Neutral Vac(Y) in Y₂PCl₃ (P4/mmm) (simulation box of 24 atoms) was studied in DFT-PBEsol, where its mean radial shift ⟨Δr⟩ of the defect's first neighbours (negative if inward) equals 0.062 Å and its greatest distance moved by any host atom equals 0.098 Å.
NbSn₂S₆ (P-3m1) was studied in rVV10, where its a equals 3.636 Å and its lattice parameter c equals 17.56 Å.
Within DFT-PBE, the (11-20) surface of GaAlNAs (P3m1) (7.1 Å film) is found to have a mean nearest-neighbour distance of 2.029 Å, a film thickness measured between the outermost atomic centers of 6.742 Å and a minimum distance between any two atoms of 1.842 Å.
Within DFT-PBE, a neutral Ru vacancy in B2 ZrRu (Pm-3m) (32-atom cell, Zr-rich) is found to have a formation enthalpy of 0.6 eV.
Zn(Al) in ordered Sc₀.₅In₀.₂₅Al₀.₂₅N (C2/m) (sublattice concentration 1/4) was studied in DFT-PBE, where its energy of substitution equals 3.4 eV.
L10 PdZn (P4/mmm) was studied in SCAN, where its near-Fermi-level density of states (DOS, window half-width ≈ 0.4 eV) equals 0.219 states/eV per atom.
Neutral S(W) (site 2 of 2) in ordered W₀.₅Mo₀.₅S₀.₂₅Se₁.₇₅ (P3m1) (simulation box of 36 atoms) was studied in PBE+D3(BJ), where its mean radial shift ⟨Δr⟩ of the defect's first neighbours (negative if inward) equals 0.065 Å and its greatest distance moved by any host atom equals 0.117 Å.
A (100) slab of MoAs₂ (molybdenum diarsenide) (C2/m) (t_film = 4.0 Å) was studied in DFT-PBEsol, where its workfunction equals 4.5 eV.
MgRuN₂(11-20) surface (R3m) (t_film = 9.8 Å) was studied in DFT-PBE, where its mean nearest-neighbour distance equals 1.908 Å, its film thickness measured between the outermost atomic centers equals 8.557 Å and its minimum distance between any two atoms equals 1.769 Å.
TiZrCN (R3m) was studied in DFT-r2SCAN, where its a equals 3.171 Å and its lattice parameter c equals 15.49 Å.
Within DFT-PBE, Bi(Mo) in ordered W₀.₅Mo₀.₅S₁.₅Se₀.₅ (P3m1) (25% Bi doping) is found to have a theoretical HOMO-LUMO gap of 0.000 eV.
ordered Cd₀.₆Hg₀.₂Zn₀.₂Te(010) surface (Cm) (t_film = 6.8 Å) was studied in DFT-PBEsol, where its ionization energy equals 5.2 eV.
Within DFT-HSE06, Nb substituting for Mo (next to 6 Se) in MoSeTe (P-6m2) (1 in 8) is found to have a theoretical largest Eg near the Fermi energy of 0.644 eV and a theoretical HOMO-LUMO gap of 0.000 eV.
Within SevenNet-0 (machine-learned potential), a neutral Ag interstitial in Ag2CO3 (P21/m) (36-atom cell, from the pure elements) is found to have a formation enthalpy of 1.5 eV.
Within PET-MAD-S 1.6 (machine-learned potential), ordered Cd₀.₇₅Hg₀.₂₅Se₀.₂₅Te₀.₇₅(11-20) surface (R3m) (t_film = 9.1 Å) is found to have a γ_surf of 0.2 J/m^2.
Mg4S3Te (Pm) was studied in DFT-PBEsol, where its Debye characteristic temperature from elastic data equals 275.4 K.
InBP₂(11-20) surface (P3m1) (t_film = 3.7 Å) was studied in DFT-PBE, where its mean nearest-neighbour distance equals 2.041 Å, its film thickness measured between the outermost atomic centers equals 2.651 Å and its minimum distance between any two atoms equals 1.881 Å.
Nb(Ta) (site 1 of 2) in TaSiC₂ (P3m1) (sublattice concentration 1/8) was studied in RPBE (remark: doubtful: it includes the strain energy of another functional's geometry), where its energy of substitution equals 0.0 eV.
Within PBE+D3, BeSiP₂(11-20) surface (R3m) (t_film = 7.2 Å) is found to have an ionization energy of 5.4 eV.
An atomically thin sheet of gray arsenic (1L nanosheet) was studied in DFT (LDA), where its energy of cleavage equals 0.5 J/m^2.
ScGa₃O₆ (R-3) was studied in DFT-PBEsol, where its V/N equals 11 A^3/atom.
Neutral Vac(Zr) in ScZrCu₂ (P4/mmm) (32-atom host supercell, chemical potentials taken from the elemental phases) was studied in DFT-r2SCAN (remark: doubtful: it includes the strain energy of another functional's geometry), where its formation enthalpy equals 1.7 eV.
Neutral Vac(As) (site 1 of 3) in In₃Ga₃PAs₅ (Pmm2) (simulation box of 24 atoms) was studied in rSCAN (remark: doubtful: the moment doesn't fit the electron count, so bands are partly filled on this k-mesh), where its cell spin magnetic moment equals 0.889 μ_B and its maximum site-projected spin moment equals 0.094 μ_B.
N substituting for O (site 1 of 4) in ZrTiO4 (C2/m) (1 in 24) was studied in DFT-PBEsol, where its energy of substitution equals 5.3 eV.
Within DFT (LDA), PbSnSTe(11-20) surface (R3m) (t_film = 6.6 Å) is found to have a conduction band minimum below the vacuum level of 4.3 eV.
rock-salt TiN (Fm-3m) was studied in DFT-PBE, where its near-Fermi-level density of states (DOS, window half-width ≈ 0.4 eV) equals 0.406 states/eV per atom.
YTaO₄ (yttrium orthotantalate) (P2₁) was studied in MACE-MPA-0 (machine-learned potential), where its enthalpy of formation equals -3.3 eV atom⁻¹. When YTaO4 (M' monoclinic, P2/c) is measured, the formation enthalpy is -2067 kJ/mol, or -3.571 eV/atom (powder, 298 K, oxide melt solution calorimetry with literature oxide enthalpies).
O(N) (site 6 of 6) in Ga₅AlN₆ (P3m1) (5.56% O doping) was studied in DFT-PBEsol, where its a equals 3.181 Å, its lattice parameter c equals 15.54 Å, its ⟨dNN⟩ (dopant site, 4-fold coordination) equals 2.023 Å and its volume change per atom equals 1.226 %.
The (0001) surface of CrSi2 (P6422) (6.3 Å film) was studied in rSCAN, where its workfunction equals 4.2 eV. When CrSi2 (P6222) is measured, the work function is 3.78 eV.
Within DFT-PBE, neutral Vac(Mg) in MgFeF₄ (Cmmm) (24-atom host supercell, chemical potentials taken from the elemental phases) (remark: doubtful: it includes the strain energy of another functional's geometry) is found to have a formation enthalpy of 4.2 eV.
CuPt-ordered InP₀.₅As₀.₅(11-20) surface (R3m) (t_film = 4.2 Å) was studied in SevenNet-l3i5 (machine-learned potential), where its γ_surf equals 0.4 J/m^2.
I substituting for S (next to 1 Pt and 2 Zr) in a sheet of ZrPtS2Se2 (25% I) was studied in DFT-PBE (remark: doubtful), where its workfunction equals 5.2 eV.